First-principles data

formula & space group & system & functional & remark & V/N [Å³ per atom] & experimental value \\
\hline
Li$_7$NbO$_6$ & R3 & +2% biaxial strain in the (0001) plane & PET-OMat-S (machine-learned potential) & - & 10 & - \\
rock-salt hafnium mononitride & - & - & SCAN & - & 11 & volume 11.53 Å³/atom (diffraction) \\
ordered Zr$_{0.4}$Ti$_{0.6}$N & R$\bar{3}$m & at 1.5 GPa & PBEsol & - & 10 & - \\
ordered In$_{0.25}$Ga$_{0.75}$P & R3m & -3% biaxial strain in the (0001) plane & GFN1-xTB (tight binding) & - & 22 & - \\
ordered PbHf$_{0.5}$Ti$_{0.5}$O$_3$ & Pmm2 & - & PBE & - & 14 & - \\
ordered NiGe$_{0.25}$Si$_{0.75}$ & Pm & -0.8% biaxial strain in the (001) plane & GFN1-xTB (tight binding) & doubtful: it relaxed to a cell whose proportions differ from the given one's by over 8% & 14 & - \\
ordered Hg$_{0.2}$Zn$_{0.8}$S & I$\bar{4}$m2 & - & LDA & - & 20 & - \\
LaTeCl & P4/nmm & - & PBEsol+D3 & - & 27 & - \\
body-centered cubic niobium metal & - & -1% biaxial strain in the (001) plane & r2SCAN & - & 18 & unstrained Nb (Im-3m): volume 17.98 Å³/atom (diffraction) \\
zinc-blende indium(III) antimonide & - & - & MACE-MPA-0+D3(BJ) (machine-learned potential) & - & 35 & volume 33.85 Å³/atom (diffraction) \\
SrAg$_4$PbO$_4$ & C2 & - & PBEsol & - & 17 & - \\
ordered Ti$_{0.5}$Hf$_{0.5}$SSe & P3m1 & - & optB86b-vdW & - & 22 & - \\